Crystal, Symmetry, Case, Functional, Remark, Result, measured
Ba3La2(CO3)5F2, C2/m, temperature: 300 K, r2SCAN meta-GGA, -, heat-capacity-weighted anharmonic linewidth (% of frequency) 4.4, -
α-iron tetraphosphide, -, -, r2SCAN + spin-orbit coupling, "The undoped crystal's own electrons and holes change the coefficient by 10 μV/K or more up to 10¹⁸ per cm³ at 900 K, and the second set's often at heavier doping and lower temperature too. Those values hang on the gap, and on giving electrons and holes the same relaxation time. r2SCAN usually makes a gap too narrow", electrical conductivity per relaxation time σ/τ of the undoped material in its most conductive direction at 600 K 7.8e-05 ×10¹⁸ per Ω m s; undoped electrical conductivity over relaxation time along the second principal axis at 600 K 7.1e-05 ×10¹⁸ per Ω m s; undoped electrical conductivity over relaxation time along the second principal axis at 900 K 0.0064 ×10¹⁸ per Ω m s, -
Mg4Pd5Pt4, I4/m, -, r2SCAN meta-GGA, -, Pt-site V_zz 6.71 ×10²¹ V/m²; EFG asymmetry (Pt) 0.01, -
CsHgAlF6, Imma, -, r2SCAN meta-GGA, -, Hg-site V_zz 17.4 ×10²¹ V/m²; EFG asymmetry (Hg) 0.80, -
Ba3Lu4O9, R3, "substitutional Cl impurity at the O site, 9b site (0.11, 0.76, 0.47), under growth conditions most favorable to the defect", r2SCAN with HSE06 band edges, further charges may be stable, formation energy at the VBM for charge state +1 -1.70 eV, -
Rb3K2UO6, C2/m, -, r2SCAN meta-GGA, -, total magnetic moment per atom 0.00 μB per atom, -
C12H24CaCl2N6O7, C2, mobile electrons, r2SCAN + spin-orbit coupling, "The electrons are so heavy that they may hop rather than move in bands, which the calculation assumes", (S²σ/τ)_max at T = 900 K 9.3 ×10¹⁰ W/(m K² s), -
P2O5, Fdd2, at 600 K, r2SCAN meta-GGA, -, κ_L ∥ a (within one 100 nm grain) 3.5 W/(m K); lattice thermal conductivity along the b axis within a single 100 nm grain 2.5 W/(m K); intragrain lattice thermal conductivity along c for a grain size of 100 nm 1.7 W/(m K), -
body-centered tetragonal In(001)/rhombohedral Ga3PO7(11-20) interface, -, -, r2SCAN+rVV10, this method failed a lab check: work of separation, ideal work of separation 1.21 J/m², -
IrBi2, Pnnm, Mössbauer hyperfine parameters of 193Ir, r2SCAN+rVV10, -, nuclear quadrupole splitting of Ir 2.81 mm/s; Ir-site V_zz 17.8 ×10²¹ V/m²; EFG asymmetry (Ir) 0.37, -
Sr3InRhO6, R-3c, substitutional Fe impurity at the Rh site, r2SCAN with HSE06 band edges, -, (0/-) defect level above the top of the valence band 2.72 eV; (0/-) defect level below the bottom of the conduction band 0.60 eV, -
Ag2HgSnSe2S2, Fmm2, -, HSE06 + spin-orbit coupling, -, "intrinsic electrical conductivity in the a direction divided by the relaxation time at 300 K 1.4e-05 ×10¹⁸ per Ω m s; intrinsic electrical conductivity in the a direction divided by the relaxation time at 600 K 0.013 ×10¹⁸ per Ω m s; intrinsic electrical conductivity in the a direction divided by the relaxation time at 900 K 0.17 ×10¹⁸ per Ω m s; conductivity-to-relaxation-time ratio (undoped, b direction, 300 K) 1e-05 ×10¹⁸ per Ω m s; conductivity-to-relaxation-time ratio (undoped, b direction, 600 K) 0.010 ×10¹⁸ per Ω m s; conductivity-to-relaxation-time ratio (undoped, b direction, 900 K) 0.14 ×10¹⁸ per Ω m s", -
rhombohedral GeSb2Te4(0001) on top of hexagonal WSe2(0001), -, -, r2SCAN+rVV10 with HSE06 band edges, this method missed its lab check, barrier height for electrons going from WSe2 to GeSb2Te4 -0.85 eV, -
CrPd8Au2, C2/m, -, r2SCAN meta-GGA, -, magnitude of e²qQ/h at the Au site 13.4 MHz; highest Au NQR frequency 7.06 MHz, -
BaAg2GeSe4, I222, -, GW (G0W0@r2SCAN), -, "calculated smallest direct band-gap energy E_g,dir 1.34 eV; calculated band-gap energy (incl. SOC) 1.28 eV; calculated minimum direct band gap with spin-orbit coupling 1.35 eV", "band gap 1.57 eV (298 K, diffuse reflectance), band gap 1.57 eV (orthorhombic)"
Ag4AuTe5, I4/m, -, r2SCAN+rVV10, -, Au-site V_zz 5.97 ×10²¹ V/m²; EFG asymmetry (Au) 0.00; magnitude of e²qQ/h at the Au site 79.0 MHz; highest Au NQR frequency 39.5 MHz, -
orthorhombic TlI(010) on top of tetragonal BaTe2(112), -, -, r2SCAN+rVV10 with HSE06 band edges, this method missed its lab check, barrier height for electrons going from BaTe2 to TlI -0.10 eV, -
Ba4AuIn2, I4/mmm, -, r2SCAN meta-GGA, -, magnitude of e²qQ/h at the Au site 75.9 MHz; highest Au NQR frequency 38.0 MHz, -
Hf3ZrO8, P-1, "substitutional Mn impurity at the Hf site, crystallographic site 2i, (x, y, z) = (0.22, 0.21, 0.98)", r2SCAN with HSE06 band edges, further charges may be stable, no-phonon line energy for electron trapping by the defect in charge state 0 3.07 eV; reorganization energy for electron capture by the q = 0 defect 1.19 eV; average phonon energy ⟨ħω⟩ for electron trapping at a defect of charge 0 70 meV; lower bound on the electron–phonon coupling strength (Huang–Rhys S) for electron capture at defect charge 0 17.1; classical electron capture barrier for charge state 0 0.73 eV; PL band maximum ħω_max for radiative capture of a CBM electron in charge state 0 1.87 eV, -
Cs2CuI8, P-1, -, r2SCAN+rVV10 shifted to the HSE06 gap, -, RI at 589 nm 2.42, -
CaPtGe2, Immm, mobile electrons, HSE06 + spin-orbit coupling, -, (S²σ/τ)_max at T = 600 K 1.4 ×10¹⁰ W/(m K² s), -
KIrH2Cl8, P-1, -, r2SCAN+rVV10 shifted to the HSE06 gap, -, direct optical absorption coefficient α at λ = 589 nm 19 per μm, -
Ag5SbS4, Cmc2_1, with r2SCAN cell and atomic positions, evGW0, -, calculated E_g 1.71 eV, "band gap 1.62 eV (stephanite, powder, diffuse reflectance spectroscopy)"
GdMg, P4/mmm, -, r2SCAN meta-GGA, -, a* coordinate in CIELAB color space 3, -
double perovskite Ca2CoReO6, -, -, r2SCAN meta-GGA, -, Curie temp. 166 K; mean-field ordering temperature 243 K; Curie-Weiss temperature θ_CW -182 K; magnon bandwidth 209 meV; spin-wave stiffness constant D 222 meV Å²; exchange stiffness parameter 1.5 pJ/m, Curie temperature 130 K (double perovskite)
Ir4InSb12, Im-3, Mössbauer hyperfine parameters of 193Ir, r2SCAN meta-GGA, -, nuclear quadrupole splitting of Ir -0.32 mm/s; Ir-site V_zz -2.08 ×10²¹ V/m²; EFG asymmetry (Ir) 0.00, -
Y2ScN3, P-3m1, "Y-on-Sc antisite defect, at the defect's most favorable μ limit", r2SCAN with HSE06 band edges, -, E_form (E_F at midgap) -0.09 eV, -
SrMg5Ir2, Immm, -, r2SCAN meta-GGA, -, magnitude of e²qQ/h at the Ir site 74.4 MHz; highest Ir NQR frequency 41.9 MHz, -
Ti6MnIn2, P-62m, -, r2SCAN meta-GGA, -, Curie-Weiss temperature θ_CW -71 K, -
Ca6Si2NF, Fm-3m, -, HSE06 + spin-orbit coupling, -, Seebeck coefficient S of the undoped material at 300 K -26 μV K⁻¹, -
Zr2AuZn3, Fmmm, Mössbauer hyperfine parameters of 197Au, r2SCAN meta-GGA, -, nuclear quadrupole splitting of Au 3.04 mm/s; Au-site V_zz 28.7 ×10²¹ V/m²; EFG asymmetry (Au) 0.07, -
yavapaiite-type BaGe(PO4)2, -, "substitutional Al impurity at the Ge site, at the defect's most favorable μ limit", r2SCAN with HSE06 band edges, further charges may be stable, formation energy at the VBM for charge state 0 0.94 eV, -